At the HSE06@PBE level, a sheet of MoSeTe [P-3m1] (4 layers) shows a calculated band gap of 0.88 eV.

In the lab, bulk HfSiO4 (amorphous) shows a band gap of 6.0 eV. At the PBE0@PBE level, the (110) surface of HfSiO4 [F-43m] (11.7 Å film) shows a calculated band gap of 3.34 eV.

As measured, bulk MgGeO3 (Pbca) has an optical gap of 5.68 eV (polycrystal, 295 K, diffuse reflectance). According to HSE06@PBE, perovskite MgGeO3(100) (5.1 Å film) has a calculated band gap of 3.84 eV.

At the HSE06@PBE level, a sheet of In2SeS [R3m] (1 layer) shows a calculated band gap of 2.51 eV.

At the PBE0@PBE level, the (100) surface of KLaPdO3 [C2/m] (13.0 Å film) shows a calculated band gap of 2.82 eV.

According to GGA-PBEsol, hexagonal MnCoGe(11-20) (4.1 Å film) has a calculated band gap of 0.00 eV.

According to GGA-PBE, the (001) surface of rutile WO2 [P42/mnm] (6.7 Å film) has a calculated band gap of 0.00 eV.

At the HSE level, Mg2ZnO3 [Immm] shows a calculated band gap of 4.46 eV.

According to HSE06@PBE, a two-dimensional (2D) nanosheet of MgPb3I8 [No. 10] (2 layers) has a calculated band gap of 3.16 eV.

At the rSCAN level, a two-dimensional (2D) nanosheet of MoSTe [No. 160] (1 layer) shows a calculated band gap of 1.09 eV.

At the GGA-PBE level, Y2ScNbO7(010) [No. 8] (9.6 Å film) shows a calculated band gap of 3.67 eV.

As measured, bulk ZnGeP2 (I-42d) has a band gap of 2.2 eV. According to GGA-PBEsol, chalcopyrite-type ZnGeP2(110) (7.8 Å film) has a calculated band gap of 0.67 eV.

As measured, bulk NiSi (Pnma) has a band gap of 0 eV (metallic, no gap). At the GGA-PBEsol level, B31 NiSi(100) (5.1 Å film) shows a calculated band gap of 0.00 eV.

According to GGA-PBE, V2CrFe [No. 123] has a calculated band gap of 0.00 eV.

In experiments on bulk PtPb4 (tetragonal, related to C16, P4/nbm), the band gap is 0 eV (a metal, no gap). According to GGA-PBEsol, PtPb4(101) [No. 125] (4.4 Å film) has a calculated band gap of 0.00 eV.

At the DFT-LDA level, a (010)-oriented film of Fe2Co (about 8 Å thick ({110} on the underlying cubic axes)) shows a calculated band gap of 0.00 eV.